DFT results

formula & symmetry & system & method & calculated E$_{gap}$ [eV] & experiment \\
\hline
tungsten(IV) sulfide & - & isolated sheet, bilayer, 0° twist, S atop W & GLLB-SC & 1.99 & - \\
hexagonal close-packed palladium & - & - & MS2 & 0.00 & Pd (Fm-3m): band gap 0 eV (a metal, no gap) \\
Ga2NP & P3m1 & - & revPBE & 0.00 & - \\
NbSbTe$_8$ & P422 & m/n superlattice, m = 1, n = 1 & rSCAN & 0.00 & - \\
SnBiSbTe$_4$ & - & isolated sheet, bilayer, 180° twist, Te above subsurface Te & LDA & 0.46 & - \\
CdI2 & - & sheet, two layers, parallel, I over Cd & HSE06@PBE & 3.05 & - \\
Hf$_2$Ti$_2$CN & P2 & m/n superlattice, m = 2, n = 2 & LDA & 0.00 & - \\
cobalt diiodide & - & isolated sheet & rev-vdW-DF2 & 0.00 & - \\
silver metaniobate & R$\bar{3}$c & - & r2SCAN & 1.53 & AgNbO3 (phase not stated): band gap 2.86 eV \\
rock-salt MgSe & Fm-3m & - & HSE06@PBE & 2.67 & MgSe (zinc blende, F-43m): band gap 4.05 eV (300 K) \\
CrPCl & - & sheet & rev-vdW-DF2 & 0.70 & - \\
LaThZn$_4$ & Pmmm & m/n superlattice, m = 1, n = 1 & r2SCAN & 0.00 & - \\
Pb$_3$CdTe$_2$Se$_2$ & Cm & m/n superlattice, m = 1, n = 1 & PBE & 0.60 & - \\
rock-salt CsBr & Fm-3m & - & r2SCAN & 4.90 & CsBr (Pm-3m): band gap 7.3 eV \\
MgZnS2 & P3m1 & - & HSE06 & 3.73 & - \\
NbWMo$_6$ & Pmmm & m/n superlattice, m = 1, n = 1 & optB88-vdW & 0.00 & - \\